DFT results

NaLiNb2O6 (R3) (+1.5% biaxial strain in the (11-20) plane) was studied in PBEsol, where its lattice constant c equals 14.01 Å, its density equals 4.469 g/cm³, its mean distance to the nearest neighbour equals 1.953 Å, its shortest distance from Nb to its first shell of neighbours equals 1.873 Å, its longest distance from Nb to its first shell of neighbours equals 2.168 Å and its strain normal to the (11-20) plane equals -0.891 %.
When SnO2 (Pbcn) is measured, the band gap is 3.74 eV (film, optical transmission). Within r²SCAN, α-PbO2-type tin dioxide is found to have a theoretical smallest direct gap of 1.916 eV.
Within PBEsol, TiPdSi₂ (titanium palladium silicide) (Pmc2₁) ((100) biaxial strain, ε = -0.5%) is found to have a volume of 14.5 Å³/atom.
Zr₆MnTe₂ (zirconium manganese telluride) (P6̄2m) ((101̄0) biaxial strain, ε = -1.5%) was studied in PET-OMat-S (machine-learned potential), where its volume equals 21.0 Å³/atom.
Measurements on BeCo (Pm-3m) find a volume of 8.85 Å³/atom (diffraction). Within r²SCAN, BeCo (Pm-3m) is found to have a volume of 8.5 Å³/atom.
YLuO₃ (yttrium lutetium oxide) (P3̄m1) was studied in PBEsol, where its density equals 8.155 g/cm³, its mean distance to the nearest neighbour equals 2.225 Å, its lattice constant a equals 3.584 Å, its lattice constant c equals 11.42 Å and its mean distance from the Y site to its 7 nearest neighbours equals 2.342 Å.
Within PBE, Cr₁₂AsP₆ (P6̄) is found to have a volume of 12.2 Å³/atom.
SnGeSi₂O₈ (C2) (under biaxial strain of +2.4% in the (100) plane, other dimensions fixed) was studied in LDA (remark: doubtful: it relaxed to a cell whose proportions differ from the given one's by over 8%), where its mean electron effective mass equals 0.55 m_e.